DFT results

r2SCAN+D3(BJ) predicts that a P atom occupying a Se lattice site (P$_\text{Se}$) (site 2 of 2) in NbSe$_2$ (P6$_3$/mmc, No. 194) (1 in 32) has a lattice parameter a of 3.472 Å, a unit-cell parameter c of 24.87 Å, an average distance from the impurity site to the 3 nearest atoms of 2.444 Å and a ΔV$_{atom}$/V$_{atom}$ of -0.440 %.

r2SCAN meta-GGA predicts that the (100) surface of Zn4STe3 (I-42m) (11.8 Å film) has a calculated lowest direct band-gap energy E$_{dir}$ of 1.360 eV.

mBEEF predicts that the (100) surface of HgZnTe2 (Pmn21) (8.9 Å film) has a VBM depth below vacuum of 5.4 eV.

r2SCAN meta-GGA gives the (100) facet of LaTiAlGe$_2$ (I-4m2, No. 119) (8.1 Å film) an electron work function of 3.8 eV.

AM05 gives Fe$_2$AlB$_2$ MAB phase a density of states within about 0.4 eV of the Fermi energy of 0.541 states/eV per atom, a degree of spin polarisation around E$_F$ of -7.32 % and a largest single-site spin moment (m$_{max}$) of 1.159 μB. In the lab, it shows an ordered moment of 1.19 μB (powder, for Fe, 2 K, saturation magnetization per Fe atom).

MACE-MPA-0 (machine-learned potential) predicts that Ca$_2$CdBi$_2$ (Cmc2$_1$, No. 36) has a bulk modulus of 34 GPa.

r2SCAN+SOC predicts that Sb substituting for Si in A15 Nb3Si (Pm-3n) (1 in 8) has a substitutional energy of 0.3 eV.

DFT (PBEsol) predicts that a Ga atom occupying a W lattice site (Ga$_\text{W}$) (site 1 of 2) in monoclinic WO$_3$ (P2$_1$/c, No. 14) (1 in 8) has a lattice parameter a of 7.621 Å, a lattice parameter b of 7.658 Å, a unit-cell parameter c of 10.77 Å, an average distance from the impurity site to the 6 nearest atoms of 1.947 Å and a ΔV$_{atom}$/V$_{atom}$ of 1.322 %.

DFT (PBEsol) gives the (100) facet of BaSrCdAs$_2$ (Cmc2$_1$, No. 36) (4.5 Å film) a calculated lowest direct band-gap energy E$_{dir}$ of 0.871 eV.

r2SCAN meta-GGA predicts that the (110) surface of Ta2AuAl (P4mm) (10.1 Å film) has a density of states within about 0.2 eV of the Fermi energy of 0.575 states/eV per atom.

PBEsol+DMFT gives Ti$_3$CrN$_4$ (R-3m, No. 166) a largest paramagnetic-state d-shell local moment at long times of 1.816 μB and a largest equal-time local magnetic moment of any d shell of 2.385 μB.

DFT-LDA predicts that the (010) facet of In$_2$AlSb$_3$ (Imm2, No. 44) (20.3 Å film) has a VBM depth below vacuum of 4.8 eV.

r2SCAN meta-GGA gives PtCo$_2$RuAl$_4$ (I4/mmm, No. 139) a net spin moment of 0.0 μB/atom.

PET-OMat-S+D3(BJ) (machine-learned potential) gives Cd$_3$Se$_2$Te (Fdd2, No. 43) a formation energy from the elements of -0.5 eV per atom.

r2SCAN meta-GGA gives AgIn2SbTe2 (I-4m2) a second-order elastic constant C$_{44}$ of 21.21 GPa, a VRH Poisson's ratio of 0.330, a polycrystalline longitudinal elastic wave velocity v$_l$ of 3.332 km/s, an aggregate shear-wave velocity V$_S$ of 1.680 km/s and an elastic-constant Debye temperature T$_D$ of 172.3 K.

DFT (PBEsol) predicts that the (110) facet of ScHfIrCo (F-43m, No. 216) (9.0 Å film) has a calculated E$_{gap}$ of 0.0 eV.

HSE06 hybrid DFT predicts that Ba$_3$AlN$_3$ (P6$_3$/m, No. 176) has a calculated largest energy gap near the Fermi level of 1.134 eV and a calculated HOMO-LUMO gap of 1.134 eV.

BEEF-vdW gives the (11-20) facet of SrIr$_2$CuGa$_4$ (R-3m, No. 166) (10.6 Å film) a calculated E$_{gap}$ of 0.0 eV.

rVV10 gives Sc$_2$Se (P6$_3$/mmc, No. 194) a density of states within about 0.4 eV of the Fermi energy of 1.339 states/eV per atom.

r2SCAN meta-GGA gives Mn substituting for Co in CsCl-type CoSi (Pm-3m) (1 in 16) a substitutional energy of -0.2 eV.

DFT (PBEsol) gives the (0001) facet of CmCl$_3$ (P6$_3$/m, No. 176) (8.2 Å film) a mean nearest-neighbor separation of 2.705 Å, a z$_{max}$ − z$_{min}$ of the slab's atomic positions of 6.673 Å and a separation of the closest pair of atoms of 2.684 Å.

DFT (PBEsol) gives Ru$_2$OsP$_{12}$ (P1, No. 1) a cell volume per atom of 15 Å3/atom.

HSE06 hybrid DFT gives a Ta atom occupying a Ti lattice site (Ta$_\text{Ti}$) in L12 TiIr$_3$ (Pm-3m, No. 221) (1 in 8) a substitutional energy of -0.2 eV.

r2SCAN meta-GGA predicts that Cd substituting for Co (14-fold site) in Co4N (Pm-3m) (3.12% Cd) has a density of states within about 0.4 eV of the Fermi energy of 0.764 states/eV per atom, a degree of spin polarisation around E$_F$ of -75.24 %, a net spin magnetic moment per cell of 51.57 μB and a largest single-site spin moment (m$_{max}$) of 2.164 μB.

r2SCAN meta-GGA gives O substituting for S in CoAsS (Pmn21) (1 in 8) a substitutional energy of 0.0 eV.

DFT (PBEsol) predicts that the (100) facet of UIr$_2$Ge$_2$ (P4/nmm, No. 129) (8.3 Å film) (remark: not the ground state; doubtful: the result may have an error that comes from the set-up or the analysis) has a largest single-site spin moment (m$_{max}$) of 1.661 μB.

HSE06 hybrid DFT gives a Li atom occupying a Cd lattice site (Li$_\text{Cd}$) in Ca$_5$Cu$_2$Cd (Fmmm, No. 69) (1 in 4) a substitutional energy of 0.9 eV.

HSE06 hybrid DFT gives a neutral Ga vacancy (site 3 of 4) in Ga3AsSb2 (Pmm2) (24-atom cell) a calculated HOMO-LUMO gap of 0.000 eV.

WC predicts that a Zr atom occupying a Ta lattice site (Zr$_\text{Ta}$) (site 2 of 4) in Ta$_4$V$_5$WC$_5$ (P3m1, No. 156) (8.33% Zr) has a density of states within about 0.4 eV of the Fermi energy of 0.503 states/eV per atom.

vdW-DF3-opt1 predicts that a neutral Ta-on-Ru antisite (Ta$_\text{Ru}$) (site 3 of 3) in Ta$_5$NbW$_3$Ru$_3$ (Pm, No. 6) (24-atom cell) has a density of states within about 0.4 eV of the Fermi energy of 0.503 states/eV per atom.

DFT (PBEsol) gives the (100) surface of VMoTaO6 (P-421m) (9.5 Å film) an electron work function of 5.0 eV.

HSE06 hybrid DFT predicts that a neutral N interstitial (N$_\text{i}$) in Zr$_4$Mo$_4$CN$_7$ (Pm, No. 6) (32-atom cell, from the pure elements) (remark: doubtful: it includes the strain energy of another functional's geometry) has an E$_f$ of 0.3 eV.